Computed values

Within HSE06@PBE, Sn3PtSe8 in C2/m, monoclinic is found to have a calculated lowest direct band-gap energy E_dir of 0.948 eV. Fe_Ni in half-Heusler NiZnSb (1 in 8) was studied in PBE, where its density of states within about 0.4 eV of the Fermi energy equals 0.442 states/eV per atom, its spin polarization P close to the Fermi level equals -14.17 %, its net μ_spin per cell equals 1.944 Bohr magnetons and its highest spin moment of any atom equals 1.837 Bohr magnetons. Within PW91, the (110) surface of B2 ScAg (9.7 Å film) is found to have a surface formation energy of 1.25 J/m2. Within PBEsol, the (010) surface of TaAsO in P21/c, monoclinic (8.4 Å film) is found to have a density of states within about 0.2 eV of the Fermi energy of 0.348 states/eV per atom. Within r2SCAN, S_Sb (next to 1 Cd and 3 Sn) in CdSnSb2 in R3m, rhombohedral (1 in 14) (remark: doubtful: it includes the strain energy of another functional's geometry) is found to have a ΔE_sub of 0.16 eV. Neutral Zn_i in MgZn2O3 in P3m1, trigonal (36-atom cell, from the pure elements) was studied in PBEsol, where its E_f equals 3.33 eV. InGa2Al3P6 in Cm was studied in HSE06@PBE, where its calculated band gap equals 2.25 eV. Within PET-OMat-S+D3(BJ) (machine-learned potential), TlGaSeTe in P3m1 is found to have a formation energy per atom of -0.22 eV atom⁻¹. Within PBEsol, neutral W_Te in 2H-WTe2 in P63/mmc, hexagonal (under +2.4% of biaxial strain in the (0001) plane, 24-atom cell) is found to have a net μ_spin per cell of 0.003 Bohr magnetons and a highest spin moment of any atom of 0.001 Bohr magnetons. Within HSE06, Bi_Pb (8-fold site) in alpha-Pb3V2O8 in C2, monoclinic (1 in 6) is found to have a calculated maximum gap around the Fermi energy of 2.844 eV, a calculated energy separation between the highest filled and lowest empty states of 0.538 eV, a net μ_spin per cell of 1 Bohr magnetons and a highest spin moment of any atom of 0.475 Bohr magnetons. Neutral Al_As (site 2 of 2) in ordered AlSb0.25As0.75 in P-42m, tetragonal (under +1.5% of biaxial strain in the (001) plane, 64-atom cell) was studied in r²SCAN+D4 (remark: doubtful), where its net μ_spin per cell equals 2 Bohr magnetons. Within r²SCAN+D3(BJ), a sheet of HfSeS in Cm (1 layer) is found to have an average nearest-neighbor distance ⟨d_NN⟩ of 2.576 angstrom, a vertical height h between the lowest and highest atoms of 3.178 angstrom, a unit-cell edge length a of 6.384 angstrom and a lattice constant b of 11.06 angstrom. Within r²SCAN+D3(BJ)-ATM, an atomically thin sheet of ordered Ge0.5Si0.5P in Cm, monoclinic (2 layers) is found to have a calculated lowest direct band-gap energy E_dir of 1.370 eV. ordered HfSeTe0.75S0.25 in P3m1, trigonal was studied in optB88-vdW, where its density of states within about 0.4 eV of the Fermi energy equals 0.169 states/eV per atom. Within PBE, the (11-20) surface of SnGe2SeTe2 in P3m1 (6.3 Å film) (remark: doubtful: it includes the strain energy of another functional's geometry) is found to have a surface formation energy of 0.41 J/m2. Within PBE+D3(BJ), the (100) surface of tetragonal LaOCl in P4/nmm (4.1 Å film) (remark: doubtful: it includes the strain energy of another functional's geometry) is found to have a surface formation energy of 0.61 J/m2. An atomically thin sheet of ordered PtSe1.5S0.5 was studied in HSE06@PBE, where its IP equals 6.24 eV. The (010) surface of ordered In0.4Ga0.2Al0.4P in Cm, monoclinic (4.0 Å film) was studied in PBEsol, where its surface formation energy equals 0.67 J/m2. The (100) surface of ordered InSe0.5S0.5 in Pmn21, orthorhombic (4.0 Å film) was studied in PBEsol+D3, where its calculated band gap equals 1.23 eV. Within vdW-DF-cx, an atomically thin sheet of orthorhombic GeS in Pnma, orthorhombic (3 layers) is found to have an IP of 4.98 eV. Experiment gives GeS (orthorhombic layered, Pnma) an ionisation energy of 5.74 eV (XPS). N_O (site 1 of 3) in beta-Ga2O3 in C2/m, monoclinic (1 in 18) was studied in PBE (remark: doubtful), where its calculated maximum gap around the Fermi energy equals 1.452 eV and its calculated energy separation between the highest filled and lowest empty states equals 1.452 eV. When undoped Ga2O3 (C2/m) is measured, the band gap is 4.9 eV (direct). Pb6Te2SeS3 in C2/m, monoclinic was studied in LDA (remark: doubtful: it includes the strain energy of another functional's geometry), where its excess enthalpy over a mechanical mixture of R-3m Pb2TeS and R-3m Pb2SeS equals 7.132 meV/atom. An atomically thin sheet of Pb3BiSb5Te12 was studied in r2SCAN, where its orientationally averaged effective hole mass (harmonic average) equals 0.330 mₑ. The (010) surface of InGaAlN3 in Cm (6.5 Å film) was studied in PBEsol, where its calculated lowest direct band-gap energy E_dir equals 1.409 eV. Within PBE, the (001) surface of AgO4I in I41/a, tetragonal (11.7 Å film) is found to have a calculated band gap of 0.00 eV. Experimentally, bulk AgO4I (I41/a) has a band gap of 1.69 eV (direct). Within PBEsol, the (100) surface of ZnSiO3 in C2/m (11.8 Å film) is found to have a surface formation energy of 1.73 J/m2. Within PBEsol, the (110) surface of Si3C in Imm2, orthorhombic (6.5 Å film) is found to have an E_vac − E_F of 4.65 eV. Within r2SCAN, Bi_Se in YSeH in P-6m2, hexagonal (1 in 8) is found to have a calculated maximum gap around the Fermi energy of 1.725 eV and a calculated energy separation between the highest filled and lowest empty states of 0.000 eV. Within PBE, neutral V_Zn in ordered Cd0.5Zn0.5Se in R3m, rhombohedral (28-atom cell, from the pure elements) is found to have an E_f of 3.22 eV. An atomically thin sheet of NbW3S8 in Cm, monoclinic (1 layer) was studied in PBE+D3(BJ), where its average nearest-neighbor distance ⟨d_NN⟩ equals 2.413 angstrom, its vertical height h between the lowest and highest atoms equals 3.151 angstrom, its unit-cell edge length a equals 3.207 angstrom and its lattice constant b equals 11.12 angstrom. The (0001) surface of Zr3N2 in R-3c (7.8 Å film) was studied in PET-MAD-S 1.6 (machine-learned potential), where its surface formation energy equals 2.58 J/m2. Within PET-OMAD-S (machine-learned potential), Ga2Al3As2Sb3 in Cm is found to have a volume of 26.3 Å3/atom.